- Ni$_{3}$Sb (Pm$\bar{3}$m): vdW-DF-cx volume 13 Å³/atom; vs experiment: Ni3Sb (Pmmn): volume = 13.02 Å³/atom (diffraction)
- Pb$_{5}$CdSeTe$_{5}$ (P3m1): PBEsol volume 31 Å³/atom
- VPd2 (Immm): r2SCAN volume 14 Å³/atom; vs experiment: volume = 14.18 Å³/atom (diffraction)
- MgCd$_{3}$S$_{3}$Se (Pmmm), (100) plane strained biaxially by +0.75%: r2SCAN volume 21 Å³/atom
- Pd2Ga (I4/mcm): mBEEF volume 15 Å³/atom; vs experiment: Pd2Ga (Pnma): volume = 14.54 Å³/atom (diffraction)
- CoC$_{4}$N$_{2}$H$_{4}$Cl$_{2}$ (Cmmm): rVV10 volume 11 Å³/atom; vs experiment: volume = 11.60 Å³/atom (180 K, diffraction)
- Cd$_{3}$HgS$_{2}$Se$_{2}$ (R3m), (11$\bar{2}$0) plane strained biaxially by +1.6%: Stillinger-Weber (force field) volume 27 Å³/atom
- tetragonal hafnia: PET-OMat-S (machine-learned potential) volume 11 Å³/atom; vs experiment: HfO2 (P21/c): volume = 11.53 Å³/atom (diffraction)
- Ti$_{2}$AlN MAX phase: r2SCAN volume 13 Å³/atom
- VZr$_{5}$C$_{6}$ (C2/m): r2SCAN volume 12 Å³/atom
- PbGe$_{7}$SeTe$_{7}$ (Cm), uniaxially strained by -4.5% along [100]: r2SCAN volume 29 Å³/atom
- KLiTeBr$_{4}$Cl$_{2}$ (C2): HSE06 volume 33 Å³/atom
- CaMn2NbO6 (P1): PBEsol volume 12 Å³/atom
- Au6InAl (P4/mmm): HSE12s volume 18 Å³/atom
- UCo$_{4}$Sn (F$\bar{4}$3m): r2SCAN volume 14 Å³/atom
- Ag$_{2}$CdSiSe$_{2}$Te$_{2}$ (Fmm2), (001) plane strained biaxially by +2%: r2SCAN volume 29 Å³/atom